[PBEsol] RuFe2Pt [P4/mmm, No. 123], +1% biaxial strain in the (001) plane: average volume per atom = 12.9 A^3/atom
[GFN1-xTB (tight binding)] Ge2Si3 [R3m, No. 160]: average volume per atom = 22.8 A^3/atom
[r2SCAN] B5P3AsSb [R3m, No. 160]: average volume per atom = 13.3 A^3/atom
[PBEsol] ScCu2InO4 [P-3m1]: average volume per atom = 13.0 A^3/atom
[r2SCAN] In3Cu5O4 [Cm, No. 8], at 6 GPa: average volume per atom = 14.8 A^3/atom
[r2SCAN] rock-salt PbSe [Fm-3m]: average volume per atom = 29.4 A^3/atom [expt.: volume 28.71 Å³/atom (diffraction)]
[PBE] lithium manganese(II) phosphate [I-4, No. 82]: average volume per atom = 12.9 A^3/atom [expt.: LiMnPO4 (Pnma): volume 10.81 Å³/atom (diffraction)]
[PBE] palladium monoselenide [P63/mmc, No. 194], -1% uniaxial strain along [0001]: average volume per atom = 18.7 A^3/atom [expt.: unstrained PdSe (P42/mbc): volume 19.50 Å³/atom (153 K, diffraction)]
[Tersoff (force field)] Ge9Si7 [Pm, No. 6]: average volume per atom = 21.4 A^3/atom
[PBE] La2NP [R-3m, No. 166], +0.5% biaxial strain in the (0001) plane: average volume per atom = 23.0 A^3/atom
[PBEsol] HgZnS2 [P-6m2, No. 187]: average volume per atom = 22.4 A^3/atom
[LAK] Zr5C2N3 [R-3m, No. 166]: average volume per atom = 12.8 A^3/atom
[PET-OMat-S+D3(BJ) (machine-learned potential)] In8Te2Se3S3 [P3m1, No. 156]: average volume per atom = 29.5 A^3/atom
[r2SCAN] Ga4Al3As7 [Cm, No. 8], Cm order with 43% unlike pairs: average volume per atom = 22.8 A^3/atom
[LDA] CsRbGe2Br6 [Pm]: average volume per atom = 32.1 A^3/atom
[MACE-MPA-0+D3(BJ) (machine-learned potential)] HfZr2TiO8 [I-4], +2% biaxial strain in the (001) plane: average volume per atom = 11.5 A^3/atom
[PET-MAD-S 1.6 (machine-learned potential)] Ti2MoPtSi4 [Pm, No. 6], at 8 GPa: average volume per atom = 14.2 A^3/atom
[SevenNet-l3i5 (machine-learned potential)] Pd6Ge2Si [P-62c, No. 190]: average volume per atom = 15.2 A^3/atom
[PBEsol] InAl2As3 [I-4m2]: average volume per atom = 24.6 A^3/atom
[PBEsol] Zn2SSe [P3m1, No. 156]: average volume per atom = 20.8 A^3/atom
[CHGNet 0.3.0 (machine-learned potential)] alpha-elemental gallium (remark: doubtful: it relaxed to a cell whose proportions differ from the given one's by over 8%): average volume per atom = 20.6 A^3/atom [expt.: volume 19.59 Å³/atom (diffraction)]
[PBE] WTi3O8 [Cmmm, No. 65]: average volume per atom = 10.9 A^3/atom
[PET-OMat-S+D3(BJ) (machine-learned potential)] AuAlTeSe [Pmm2, No. 25]: average volume per atom = 23.8 A^3/atom
[SCAN] ScInGaN3 [P3m1, No. 156]: average volume per atom = 11.1 A^3/atom
[PBEsol] samarium(II) sulfide [Fm-3m, No. 225], -2% uniaxial strain along [110]: average volume per atom = 22.8 A^3/atom [expt.: unstrained SmS (Fm-3m): volume 23.15 Å³/atom (diffraction)]
[r2SCAN] CdHgSeTe [P3m1, No. 156], -0.5% uniaxial strain along [0001]: average volume per atom = 32.2 A^3/atom
[PBEsol] Hf2ZrTiN4 [P2/m, No. 10]: average volume per atom = 11.1 A^3/atom
[PBE+D3(BJ)] 1T'-tantalum(IV) telluride [C2/m, No. 12]: average volume per atom = 25.2 A^3/atom [expt.: volume 26.32 Å³/atom (diffraction)]
[MACE-MPA-0 (machine-learned potential)] LuYSc2O6 [P4/mmm, No. 123]: average volume per atom = 12.8 A^3/atom
[PW91] HfTi3Si4 [Pm], +2% biaxial strain in the (001) plane: average volume per atom = 16.0 A^3/atom
[PET-MAD-S 1.6 (machine-learned potential)] HfZrN2 [Pmma], -2.4% biaxial strain in the (010) plane: average volume per atom = 11.3 A^3/atom
[GFN1-xTB (tight binding)] indium monophosphide, +0.75% uniaxial strain along [110]: average volume per atom = 26.7 A^3/atom [expt.: unstrained InP (F-43m): volume 25.41 Å³/atom (diffraction)]